Computed values

r²SCAN predicts that tetragonal zirconium trialuminide (at 6 GPa) has a D(E) averaged from about 0.2 eV below to about 0.2 eV above EF of 0.244 states/eV per atom and a melting point of 2182 K. In experiments on ZrAl3 (I4/mmm) at ambient pressure, the melting point is 1853 K.
PET-OMat-S (machine-learned potential) predicts that HfGe4SiN8 [C2/m] (remark: without LO-TO splitting) has a highest phonon wavenumber at q = 0 (without LO–TO splitting) of 826 cm-1.